Computed values

1. Ca2AlVO6 in P21/c: r2SCAN+U (remark: without LO-TO splitting) top zone-centre optical mode 828 cm⁻¹
2. orthorhombic B2HfO5 in Pbcn: DFT (r2SCAN) (remark: without LO-TO splitting) top zone-centre optical mode 1516 cm⁻¹
3. tetragonal B8Ba4Br2INaO18Y2 in P42nm: DFT (r2SCAN) (remark: without LO-TO splitting) top zone-centre optical mode 1421 cm⁻¹
4. La17Sc15O48 in P-1: DFT (r2SCAN) (remark: without LO-TO splitting) top zone-centre optical mode 670 cm⁻¹
5. monoclinic O13Ta2Ti4 in C2/c: r2SCANh (remark: without LO-TO splitting) top zone-centre optical mode 973 cm⁻¹
6. orthorhombic barium metaniobate in Amm2: DFT (r2SCAN) (remark: without LO-TO splitting) top zone-centre optical mode 847 cm⁻¹
7. cubic Mn3O6Sc in Ia-3: DFT (r2SCAN) (remark: without LO-TO splitting) top zone-centre optical mode 717 cm⁻¹
8. tetragonal As2Rb2Zr in P42/mcm: r2SCAN+rVV10 (remark: without LO-TO splitting) top zone-centre optical mode 293 cm⁻¹
9. LaNbO4 in I41/a: DFT (r2SCAN) (remark: without LO-TO splitting) top zone-centre optical mode 807 cm⁻¹ [measured: LaNbO4 (C2/c): highest zone-centre phonon = 803 cm⁻¹ (at room temperature, by Raman spectroscopy, on a polycrystal)]
10. triclinic CaFe3Na4O16P4 in P-1: r2SCAN+U (remark: without LO-TO splitting) top zone-centre optical mode 1123 cm⁻¹
11. rhombohedral bismuth zinc titanate in R3: hybrid DFT (HSE06) (remark: without LO-TO splitting) top zone-centre optical mode 711 cm⁻¹
12. triclinic CaCu2Li2S8Si2Sr in P1: DFT (r2SCAN) (remark: without LO-TO splitting) top zone-centre optical mode 555 cm⁻¹
13. ThZr2GeO8 in Cm: DFT (r2SCAN) (remark: without LO-TO splitting) top zone-centre optical mode 758 cm⁻¹
14. orthorhombic Be2F8Li3Na in Pmma: DFT (r2SCAN) (remark: without LO-TO splitting) top zone-centre optical mode 910 cm⁻¹
15. orthorhombic CsHgScSe3 in Cmcm: HSEsol (remark: without LO-TO splitting) top zone-centre optical mode 254 cm⁻¹
16. orthorhombic Hf3K2O8 in Pmmn: r2SCAN0 (remark: without LO-TO splitting) top zone-centre optical mode 993 cm⁻¹
17. trigonal Al2AuInLi2Pd2Ti3 in P3m1: B3LYP (remark: without LO-TO splitting) top zone-centre optical mode 435 cm⁻¹
18. trigonal Bi2O9Ti3 in P3c1: r2SCANh (remark: without LO-TO splitting) top zone-centre optical mode 859 cm⁻¹
19. triclinic Cu3Nb2O8 in P-1: r2SCAN+U (remark: without LO-TO splitting) top zone-centre optical mode 808 cm⁻¹ [measured: highest zone-centre phonon = 886 cm⁻¹ (powder, 295 K, Raman)]
20. monoclinic strontium monoaluminate in C2: r2SCAN+rVV10 (remark: without LO-TO splitting) top zone-centre optical mode 926 cm⁻¹
21. trigonal barium zinc oxide in P3121: DFT (r2SCAN) (remark: without LO-TO splitting) top zone-centre optical mode 628 cm⁻¹
22. Sn3GeS4 in R3: r2SCANh (remark: without LO-TO splitting) top zone-centre optical mode 308 cm⁻¹
23. tetragonal rubidium tantalate: DFT (r2SCAN) (remark: without LO-TO splitting) top zone-centre optical mode 563 cm⁻¹
24. orthorhombic AlNOZn in I212121: r2SCANh (remark: without LO-TO splitting) top zone-centre optical mode 795 cm⁻¹